Calculated properties

1. HfTi5Mo2Ga4 (C2/m, no. 12), +1.6% biaxial strain parallel to (001): PET-OMAD-S (machine-learned potential) lowest optical-branch frequency at the BZ center (negative for an imaginary mode) 65.23 cm⁻¹
2. kesterite-type Cu2ZnSnSe4: PBEsol lowest optical-branch frequency at the BZ center (negative for an imaginary mode) 58.89 cm⁻¹, mean κ_lat (T = 300 K) 7.516 W/m-K, in-plane (⊥ c) lattice thermal conductivity at 300 K 7.551 W/m-K, c-axis lattice thermal conductivity at 300 K 7.448 W/m-K, isotopically pure lattice thermal conductivity κ_pure at 300 K, averaged over x, y and z 7.620 W/m-K [experimental value: thermal conductivity 3.3 W/(m K) (300 K), thermal conductivity 3.2 W/(m K)]